Ag3SI (Pm-3m): theory against experiment

Band gap: calculated: GW (G₀W₀@LDA) 1.25 eV; DFT-PBEsol 0.53 eV; mBJ 1.64 eV; HSE06@PBE 1.56 eV; r2SCAN+rVV10 1.19 eV; DFT-PBE 0.64 eV; vdW-DF2 0.60 eV | experiment: 1.11 eV (optical gap, β, 298 K, annealed, photoacoustic spectroscopy)
Density: calculated: r2SCAN+rVV10 6.72 g/cm³; DFT-PBE 6.447 g/cm³ | experiment: 6.86 g/cm³ (β, single crystal, measured density)
Lattice constant a: calculated: DFT-PBE 4.991 Å | experiment: 4.89 Å (diffraction)
Volume: calculated: vdW-DF2 27.34 Å³/atom; r2SCAN+rVV10 23.85 Å³/atom; DFT-PBE 24.86 Å³/atom; PET-OMAD-S+D3(BJ) (machine-learned potential) 21.98 Å³/atom | experiment: 23.39 Å³/atom (diffraction)